Computed values

At the PBEsol level, the neutral H interstitial in V2O5 (#9) (28-atom cell, V-rich) shows a formation energy of -0.72 eV.
According to WC, Be3HgTe4 (#215) has a hole mass (harmonic mean over directions) of 0.267 m_e, a shear modulus (Hill average) of 27.90 GPa, a Young's modulus (Hill average) of 71.69 GPa, an elastic constant C11 of 82.43 GPa, an elastic constant C12 of 41.95 GPa and an elastic constant C44 of 34.60 GPa.
At the PBEsol level, the (001) surface plane of TaRh (#129) (6.0 Å film) shows a work function of 4.10 eV.
According to PBEsol, As substituting for Ge in FeAlGe (I4mm) (1 in 9) has a substitution energy of 0.41 eV.
At the r2SCAN level, Ru3NiAl4 (#139) shows a lattice constant a of 4.174 Å and a lattice constant c of 11.85 Å.
According to PBEsol, PtPdV6Si2Ge2 (#6) has a formation energy of -0.40 eV per atom.
At the r²SCAN+rVV10 level, ScAg3As2O7N (#1) (middle pair) (remark: doubtful: it includes the strain energy of another functional's geometry) shows an interaction energy of the pair (negative for attraction) of -0.443 eV.
At the HSE06 level, wolframite-type NiMoO4 (remark: not the ground state) shows a computed widest gap near the Fermi level of 3.104 eV, a computed gap between filled and empty levels of 3.104 eV and a largest spin moment on one atom of 1.746 μB. As measured, it has a band gap of 1.7 eV (polycrystal, 295 K, optical reflectance edge). As measured, NiMoO4 (C2/m) has an ordered moment of 1.62 μB (for Ni, 1.5 K, neutron powder diffraction).
At the PBEsol level, the (110) surface plane of Pt4Ni4Ga (#139) (11.1 Å film) shows a magnetic moment of 0.29 μB per atom.
At the r²SCAN+D3(BJ) level, a Sb substitutional on Te in Mg2TeCl2 (#166) (1 in 7) shows a substitution energy of 1.90 eV.
According to HSE06, the (111) surface plane of Ra2Sn (#225) (4.9 Å film) has an ionization energy of 2.33 eV.
According to DD-r²SCANH, a neutral N-on-C antisite (site 1 of 2) in K3ReC4N4O2 (P-1) (28-atom cell) has a computed gap between filled and empty levels of 4.033 eV and a net spin moment of the cell of 1 μB.
At the r²SCAN+rVV10 level, the neutral Y vacancy in LaYNiCu (#38) (24-atom cell, from the pure elements) shows a formation energy of 2.55 eV.
At the BLYP level, Cs3Rb2CuBiSb (#160) shows a shear modulus (Hill average) of 5.22 GPa, a Young's modulus (Hill average) of 13.68 GPa, a highest zone-centre vibration of the computed cell of 186.7 cm⁻¹, a Poisson's ratio (Hill average) of 0.311, a longitudinal speed of sound in a polycrystal of 2.129 km/s and a transverse speed of sound in a polycrystal of 1.115 km/s.
According to r²SCAN+SOC, the (100) surface plane of TiMo2Al2 (#127) (10.1 Å film) has a density of states within about 0.2 eV of the Fermi level of 0.636 states/eV per atom.
According to r2SCAN, a Sr substitutional on Cs in Cs2PdI2Cl4 (#139) (1 in 8) has a substitution energy of -1.59 eV.
According to HISS, the (10-10) surface of BaMgAu2Zn2 (P-3m1) (3.9 Å film) has a computed band gap of 0.00 eV.
According to HSE12s, a (0001) film of CrAl3 (about 9 Å thick, with Ga for the outermost Al) has a computed band gap of 0.00 eV.
At the PBEsol level, the neutral Sc vacancy in Sc2MoAl3 (#166) (24-atom cell) shows a density of states within about 0.4 eV of the Fermi level of 0.733 states/eV per atom.
According to r2SCAN, the (001) surface of Ti3CuGa3 (C2/m) (13.4 Å film) has a work function of 4.28 eV.
According to PBEsol, the (100) surface plane of MoRu2Ni (#44) (6.8 Å film) has a work function of 4.49 eV.
According to AM05, the neutral Sn vacancy in BeZnSn2As4 (#121) (32-atom cell, from the pure elements) (remark: doubtful: it includes the strain energy of another functional's geometry) has a formation energy of 3.61 eV.
At the SCAN+rVV10 level, Bi2Si3O9 (#176) (remark: doubtful: it includes the strain energy of another functional's geometry) shows a formation energy of -2.47 eV per atom.
At the HSEsol level, the (001) surface plane of BeTlCl3 (#12) (10.5 Å film) shows a computed band gap of 5.23 eV.
At the HSE06+D3(BJ) level, a sheet of PbCdBr2I2 (C2/m) (1 layer) shows an electron effective mass of 0.70 electron masses.
At the HSE06 level, Ti2Nb5Mo (#139) shows a density of states within about 0.4 eV of the Fermi level of 1.117 states/eV per atom.
According to r²SCAN+D3(BJ)-ATM, Ta substituting for W (site 1 of 2) in Mg3WO6 (R-3) (1 in 4) has a substitution energy of 0.13 eV.
According to MACE-MPA-0+D3(BJ) (machine-learned potential), Sb6Se6TeS2 (#8) has a shear modulus (Hill average) of 14.61 GPa, a Young's modulus (Hill average) of 38.18 GPa, a highest zone-centre vibration of the computed cell of 238.8 cm⁻¹, an energy of mixing from Sb2Se2Te and Sb2Se2S in the R3m structure of 7.249 meV/atom and a Poisson's ratio (Hill average) of 0.306.
At the HSE06 level, Ag2CuGa2 (#107) shows a computed band gap of 0.00 eV.
According to HSE06, TiSi7C8 (#8) has a lattice constant a of 21.07 Å, a lattice constant b of 3.097 Å and a lattice constant c of 5.379 Å.
At the PBEsol level, a (001) film of FeF2 (about 10 Å thick) (remark: not the ground state) shows an electron affinity of 4.72 eV.
At the HSEsol level, an Au substitutional on Ni in Hf2ZrNi (#123) (1 in 8) shows a density of states within about 0.4 eV of the Fermi level of 0.730 states/eV per atom.